Simulation summary

Compound	Space group	System	expt.	Method	Computed smallest direct gap [eV]
ilmenite-type MgGeO<sub>3</sub>	R-3	(10-10) plane strained biaxially by +1.5%	unstrained MgGeO3 (Pbca): optical gap = 5.68 eV (polycrystal, 295 K, diffuse reflectance)	mBJ	6.042